Computed values

1. AgIrPt2 (Pmmm): optB88-vdW volume 15.9 Å³ per atom
2. BiSbSeTe2 (P2/m), [010] axis strained uniaxially by -1.5%: rVV10 volume 33.0 Å³ per atom
3. BiLi2NaI6 (R3), biaxial ε_∥ = +1.5%, (0001) plane: DFT (PBEsol) volume 34.9 Å³ per atom
4. hexagonal diamond Si (P63/mmc), -2% biaxial strain in the (11-20) plane: DFT (PBEsol) volume 19.5 Å³ per atom; vs experiment: unstrained Si (Fd-3m): volume 20.02 Å³/atom (diffraction)
5. Mg2CdZnO4 (P-4m2), at 8 GPa: vdW-DF3-opt2 volume 12.3 Å³ per atom
6. AuKF6 (R-3): DFT (PBEsol) volume 15.3 Å³ per atom; vs experiment: AuKF6 (R-3m): volume 14.83 Å³/atom (diffraction)
7. BaOsO3 (Pm-3m): r2SCAN+SOC volume 13.0 Å³ per atom
8. ordered ZnS0.5Te0.5 (P3m1), [0001] axis strained uniaxially by +1.5%: Stillinger-Weber (force field) volume 24.5 Å³ per atom
9. NiYSiN (P4/nmm): DFT (LDA) volume 13.0 Å³ per atom
10. ordered Ge0.375Si0.625 (I-42m): HSE12 volume 20.9 Å³ per atom
11. NiRhYB2C (I-4m2): DFT (PBEsol) volume 11.3 Å³ per atom
12. TiHf3SSe7 (P3m1): HSE06+D3(BJ) volume 22.4 Å³ per atom
13. In2AlRbCl6 (R3): DFT (PBEsol) volume 29.7 Å³ per atom
14. AlBN2 (Cm), P = 1.5 GPa: DFT (LDA) volume 8.7 Å³ per atom
15. HgZn2Se2Te (Cm): r2SCAN+rVV10 volume 26.3 Å³ per atom
16. Cu2Rh (I4/mmm): HSEsol volume 12.1 Å³ per atom